Benchmark for cubic perovskite NdCoO3

Volume
- calculated, DFT (PBE): 10.88 Å³/atom
- calculated, SevenNet-0 (machine-learned potential): 11 Å³/atom
- expt.: 10.72 Å³/atom (diffraction)

Lattice constant a
- calculated, DFT (PBE): 3.789 Å
- expt.: 3.777 Å (perovskite)